First-principles data

VAuZn2 (P4/mmm, no. 123) by GGA-PBE -> density of states within about 0.2 eV of the Fermi energy 0.599 states/eV per atom, mean carrier speed at the Fermi energy 3.947 10⁵ m/s
FePt2Pd (P4/mmm, no. 123), constrained to the FePt2Co lattice by GGA-PBEsol -> density of states within about 0.2 eV of the Fermi energy 1.157 states/eV per atom, mean carrier speed at the Fermi energy 3.134 10⁵ m/s, spin polarisation of the electronic states near the Fermi level -38.73 %, maximum atom-resolved spin moment 3.056 Bohr magnetons
mercury(I) iodide (HgI) (F-43m, no. 216) by DFT-LDA -> density of states within about 0.2 eV of the Fermi energy 0.801 states/eV per atom, mean carrier speed at the Fermi energy 3.709 10⁵ m/s
Cu2ZnSnO4 (P-3m1) by revTPSS -> density of states within about 0.2 eV of the Fermi energy 0.585 states/eV per atom
TiSnSe4, 2D sheet, both in-plane lattice constants changed by -0.75% by GGA-PBE -> density of states within about 0.2 eV of the Fermi energy 0.214 states/eV per atom, total energy per atom referenced to zero strain 1.153 meV atom⁻¹, avg. in-plane σ2D (tension > 0) -0.565 N/m
TiIrO4 (I-4m2, no. 119) by revPBE -> density of states within about 0.2 eV of the Fermi energy 0.590 states/eV per atom
Zr2CN (R-3m, no. 166) by r²SCAN -> density of states within about 0.2 eV of the Fermi energy 0.240 states/eV per atom, mean carrier speed at the Fermi energy 8.524 10⁵ m/s
Sr2PbRuO6 (I4/m, no. 87) by GGA-PBE -> density of states within about 0.2 eV of the Fermi energy 0.183 states/eV per atom, spin polarisation of the electronic states near the Fermi level -10.74 %, maximum atom-resolved spin moment 1.738 Bohr magnetons
NaAg3H4 (Pmmm, no. 47) by r²SCAN -> density of states within about 0.2 eV of the Fermi energy 0.049 states/eV per atom
TiNbRu4Al2 (R-3m), -0.5% biaxial strain in the (0001) plane by r2SCAN+rVV10 -> density of states within about 0.2 eV of the Fermi energy 0.537 states/eV per atom
TaVS5 (I4mm, no. 107) by GGA-PBE -> density of states within about 0.2 eV of the Fermi energy 0.598 states/eV per atom
Heusler MnPd2Sb (Fm-3m, no. 225) by PW91 -> density of states within about 0.2 eV of the Fermi energy 0.380 states/eV per atom, mean carrier speed at the Fermi energy 6.005 10⁵ m/s, spin polarisation of the electronic states near the Fermi level -12.62 %, maximum atom-resolved spin moment 4.078 Bohr magnetons [experimental value: ordered moment 4.4 μB (for Mn, magnetic and neutron diffraction study)]